NiAs-type PtSn (No. 194)
functional: PBE
atomic volume: 21.1 Å³/atom
expt.: volume = 19.78 Å³/atom (diffraction)

Na3MnCPO7 (P21/m)
functional: PBEsol
minimum first-shell distance around P: 1.547 Å
longest P–X distance (X = first-shell neighbor): 1.562 Å

Bi2 S1 Te2, isolated sheet
functional: PBE+D3(BJ)
calculated band-gap energy: 1.19 eV

Al2 In1 P3 (No. 156)
functional: PBEsol
incompressibility: 79 GPa

Co1 Fe9 Pd2 (No. 123)
functional: AM05
magnetic moment: 2.23 μ_B/atom

L21 TiCo2Mn
functional: PBE
lattice constant a: 5.839 Å
ρ: 7.364 g/cc
mean nearest-neighbour distance: 2.528 Å
minimum first-shell distance around Co: 2.528 Å
longest Co–X distance (X = first-shell neighbor): 2.528 Å

Al1 Cu1 (No. 123), -1.5% axial strain in the [110] direction
functional: PET-OMat-S (machine-learned potential)
atomic volume: 13.3 Å³/atom
expt.: unstrained Al1 Cu1 (C2/m): volume = 14.03 Å³/atom (diffraction)

Mo1 Se4 Ta1, isolated sheet
functional: PBE+SOC
electronic density of states near the Fermi level (within about 0.2 eV): 0.584 states/eV per atom

Co3 Ge2 Mn1 (No. 62)
functional: PBE
atomic volume: 12.4 Å³/atom

Bi1 Hf2 K1 O6 (No. 25), 5 GPa
functional: PET-OMAD-S+D3(BJ) (machine-learned potential)
atomic volume: 13.2 Å³/atom

LuAP (LuAlO3) (No. 74), [100], [010] shear strain component = +3%
functional: PET-OMat-S (machine-learned potential)
total energy per atom referenced to zero strain: 2.938 meV/atom
shear stress τ: 3.078 GPa

zinc-blende InP (F-43m), -3% biaxial strain in the (001) plane
functional: PBE
total energy per atom referenced to zero strain: 13.74 meV/atom
⟨σ∥⟩ (tension positive): -2.795 GPa

Ga1 N5 Sc2 Y2 (No. 160), -2% equibiaxial strain in (0001)
functional: PBEsol
remark: doubtful: the gap is so narrow that the bands may be inverted
hole eff. mass (directional harmonic avg.): 0.493 m_e

CsCl-type ZrRu
functional: WC
electronic density of states near the Fermi level (within about 0.2 eV): 0.303 states/eV per atom
average vF: 6.015 10⁵ m/s
unscreened plasma energy averaged over polarisation directions: 4.724 eV
ρ0λ averaged over transport directions: 16.89 10⁻¹⁶ Ω m²

corundum-type chromia
functional: LAK
highest spin magnetic moment among all atomic sites: 2.770 Bohr magnetons
expt.: ordered moment = 2.8 μB (corundum, for Cr, neutron diffraction)

Al1 B3 P4 (No. 215)
functional: r2SCAN
calculated Eg^dir: 1.232 eV

InAl3O6 (Cm), +0.5% biaxial strain in the (001) plane
functional: SevenNet-0 (machine-learned potential)
total energy per atom referenced to zero strain: 0.503 meV/atom
⟨σ∥⟩ (tension positive): 1.479 GPa

Ba1 Li2 S2 (No. 164)
functional: PET-OMAD-S+D3(BJ) (machine-learned potential)
atomic volume: 21.0 Å³/atom

Al7 Nb1 Rh3 W1 (No. 149)
functional: PET-OMAD-S (machine-learned potential)
remark: without LO-TO splitting
highest optical phonon frequency at Γ: 378 1/cm

Al10 Cu1 Mo1 (No. 148)
functional: PET-OMat-S (machine-learned potential)
arithmetic mean of the Voigt and Reuss shear moduli: 30.37 GPa
Hill-averaged Young's modulus: 82.95 GPa
stiffness matrix element C11: 144.5 GPa
stiffness matrix element C12: 78.76 GPa
stiffness matrix element C13: 71.05 GPa
stiffness matrix element C33: 202.3 GPa

S1 Sb1 Sc1 Te2 (No. 160), in the InSbSTe2 lattice
functional: HSE06
calculated band-gap energy: 1.39 eV

H1 Na1 O4 Si1 Zn1 (No. 19), +0.75% equibiaxial strain in (100)
functional: HSE06@PBE
calculated band-gap energy: 5.40 eV

indium bismuthide (InBi) (No. 71)
functional: PBEsol
atomic volume: 29.0 Å³/atom
expt.: InBi (P4/nmm): volume = 29.88 Å³/atom (diffraction)

zincblende gallium phosphide
functional: revTPSS
atomic volume: 20.3 Å³/atom
expt.: volume = 20.24 Å³/atom (diffraction)

ordered SnZr0.5Ti0.5O3 (No. 99), 8 GPa
functional: PBE
atomic volume: 13.1 Å³/atom

alpha-Sn (Fd-3m), +0.8% uniaxial strain along [001]
functional: PBEsol
electronic density of states near the Fermi level (within about 0.2 eV): 0.067 states/eV per atom
total energy per atom referenced to zero strain: 0.233 meV/atom
longitudinal stress in uniaxial tension (+) or compression (−): 0.321 GPa

Co4 Mn1 Ni3 (No. 115), -1.6% equibiaxial strain in (100)
functional: PET-OMat-S (machine-learned potential)
total energy per atom referenced to zero strain: 3.718 meV/atom
⟨σ∥⟩ (tension positive): -3.595 GPa

MgPb (P4/mmm)
functional: SevenNet-0 (machine-learned potential)
remark: doubtful: it relaxed to a cell whose proportions differ from the given one's by over 8%; without LO-TO splitting
highest optical phonon frequency at Γ: 133 1/cm

ordered Sn0.25Ge0.75Se0.5Te0.5 (No. 12)
functional: PBEsol
lattice constant a: 13.70 Å
b lattice parameter: 4.126 Å
c lattice constant: 7.130 Å
ρ: 6.271 g/cc
mean nearest-neighbour distance: 2.849 Å
conventional unit-cell parameter β: 100.0 °

Ba3 O7 Rh1 Ta1 (No. 107)
functional: LDA
remark: doubtful
electronic density of states near the Fermi level (within about 0.4 eV): 0.201 states/eV per atom

S1 Se1 W1, isolated sheet, isotropic in-plane strain of +1.6%
functional: HSE06@PBE
calculated Eg^dir: 1.987 eV

Cd6 S1 Se2 Te3 (No. 156)
functional: PET-OMat-S (machine-learned potential)
remark: without LO-TO splitting
highest optical phonon frequency at Γ: 254 1/cm